DFT-HSE06 predicts that trigonal CaAg2S2 (space group P-3m1) has a calculated minimum direct band gap of 1.86 eV.
Measurements on Nd2Pt2O7 (Fd-3m) find a volume of 12.80 Å³/atom (diffraction). r2SCAN+rVV10 gives pyrochlore Nd2Pt2O7 a cell volume per atom of 12.8 Å3/atom.
r2SCAN+U gives La16Ni7TiIr8O48 (space group P-1) a formation energy from the elements of -2.56 eV/atom.
r2SCAN+rVV10 gives the (110) surface plane of tetragonal OsAl3 (space group P4_2/mnm) (remark: may be polar) a surface energy of 2.20 J/m².
DFT-r2SCAN gives the point defect v_O× in monoclinic Sn3WO6 (space group C2/c) a change in total cell magnetization due to one vacancy of 0.00 μB.
DD-r2SCANH with spin-orbit coupling gives orthorhombic Al5Sb3Te3 (space group Pmm2) a calculated energy gap of 1.67 eV.
r2SCAN+rVV10 predicts that the (11-3) surface plane of monoclinic Sr2Pd2Sb (space group C2/c) has a work function φ of 3.21 eV.
the study of a defect in DD-RSH-CAM (with r2SCAN+rVV10's lattice and size correction) gives the point defect Mg_Er in orthorhombic RbErZnSe3 (space group Cmcm) (remark: 4f levels left out) an EC − ED (DD-RSH-CAM) of 2.78 eV, an EA − E_VBM of the defect (DD-RSH-CAM) of 0.88 eV and a min(ET − EV, EC − ET) for the deepest defect level in DD-RSH-CAM of 0.88 eV.
r2SCAN+rVV10 predicts that the point defect v_Hg× in tetragonal Hg2TeS (space group I-42d) has a change in total cell magnetization due to one vacancy of 0.00 μB.
DFT-r2SCAN predicts that monoclinic LiInGe2O6 (space group C2/c) has a total magnetic moment per atom of 0.00 μ_B/atom.
r2SCAN+U gives the (021) surface plane of monoclinic Y15ScMo16O48 (space group Cm) a surface energy of 1.61 J/m².
r2SCAN+rVV10 predicts that tetragonal CuCd2GaSe4 (space group I-42m) has a total magnetic moment per atom of 0.00 μ_B/atom.
DFT-r2SCAN gives the point defect v_Hf× in monoclinic Sr2Hf3O8 (space group C2/m) (Hf-rich limit) a formation energy E_f of 15.23 eV.
As measured, ZrCl2 (phase not stated) has a formation enthalpy of -1.734 eV/atom (298.15 K). r2SCAN+rVV10 predicts that 3R-zirconium dichloride has a formation energy from the elements of -2.04 eV/atom.
DFT-r2SCAN gives the point defect v_Ni× in orthorhombic NdNiGe3 (space group Cmmm) (remark: 4f moments left out) a change in total cell magnetization due to one vacancy of 0.00 μB.
DFT-HSE06 predicts that Pr3Si2O7Cl3 (space group P21) (remark: 4f levels left out) has a calculated minimum direct band gap of 6.43 eV.